Computed values

Task: estimate the RPBE result for a neutral In vacancy in Sc2InN3 (space group P-3m1) (24-atom cell).
Answer: calculated largest E_g near the Fermi energy 1.389 eV and calculated energy of the lowest unoccupied state relative to the highest occupied state 0.000 eV

Task: estimate the PBE0 result for Li3BN2 (space group I41/amd).
Answer: calculated largest E_g near the Fermi energy 5.215 eV and calculated energy of the lowest unoccupied state relative to the highest occupied state 5.215 eV

Q: What does DFT-HSE06 give for a neutral V_S center in calcium sulfate (space group F-43m) (24-atom cell) (remark: doubtful)?
A: The calculated largest E_g near the Fermi energy is 3.432 eV.

Task: estimate the DFT-PBEsol result for a Ga_Zn center (site 2 of 5) in magnesium zinc oxide MgZn5O6 (space group P3m1) (1 in 15).
Answer: calculated largest E_g near the Fermi energy 0.725 eV and calculated energy of the lowest unoccupied state relative to the highest occupied state 0.000 eV

Experiment gives In2Ge2O7 (C2/m) a band gap of 4.43 eV.
Task: estimate the DFT-PBE result for In2Ge2O7 (space group Fd-3m).
Answer: calculated largest E_g near the Fermi energy 1.072 eV and calculated energy of the lowest unoccupied state relative to the highest occupied state 1.072 eV

Task: estimate the HSE06@PBE result for Ge4SnSiN8 (space group P1).
Answer: calculated largest E_g near the Fermi energy 2.711 eV and calculated energy of the lowest unoccupied state relative to the highest occupied state 2.711 eV

In experiments on InGa4N5 (alloy, P63mc), the band gap is 2.66 eV (film, 45 nm, band-edge photoluminescence peak).
Q: What does DFT-HSE06 give for a neutral Ga_i center in indium gallium nitride InGa4N5 (space group I-4) (30-atom cell)?
A: The calculated largest E_g near the Fermi energy is 0.832 eV, the calculated energy of the lowest unoccupied state relative to the highest occupied state is 0.536 eV, the net spin magnetization integrated over the cell is 0.998 μB and the highest spin moment of any atom is 0.146 μB.

Task: estimate the HSEsol result for the scandium indium gallium nitride Sc2InGaN4 (space group R-3m).
Answer: calculated largest E_g near the Fermi energy 2.880 eV and calculated energy of the lowest unoccupied state relative to the highest occupied state 2.880 eV